DFT (r2SCAN) predicts that tetragonal CsZn2Sb2 [I4/mmm, no. 139] has an average volume per atom of 31 Å^3/atom.
DFT (r2SCAN) gives trigonal Li3PdPt2 [P-3m1, no. 164] an average volume per atom of 14 Å^3/atom.
hybrid DFT (HSE06) predicts that GeSeS [I212121] has an average volume per atom of 27 Å^3/atom.
DFT (r2SCAN) gives cubic PdPbSb [F-43m, no. 216] an average volume per atom of 25 Å^3/atom.
DFT (r2SCAN) predicts that tetragonal cuprous bromide [P4/nmm, no. 129] has an average volume per atom of 23 Å^3/atom. In the lab, CuBr (F-43m) shows a volume of 23.09 Å³/atom (diffraction).
DFT (r2SCAN) predicts that triclinic BiBeHBO4(OH) [P1, no. 1] has an average volume per atom of 9 Å^3/atom.
DFT (r2SCAN) predicts that hexagonal CsK3Bi3 [P63/m, no. 176] has an average volume per atom of 55 Å^3/atom.
DFT (r2SCAN) gives LuCuSeS [P3m1] an average volume per atom of 21 Å^3/atom.
r²SCAN+rVV10 gives SrSn2GeSe4 [Cmmm] an average volume per atom of 27 Å^3/atom.
r²SCAN+rVV10 predicts that monoclinic K2Tl2SiTe4 [Cc, no. 9] has an average volume per atom of 36 Å^3/atom.
hybrid DFT (HSE06) gives orthorhombic SrCu2GeSe4 [Ama2, no. 40] an average volume per atom of 24 Å^3/atom.
DFT-PBEsol gives orthorhombic Ta2BeSi [Amm2, no. 38] an average volume per atom of 14 Å^3/atom.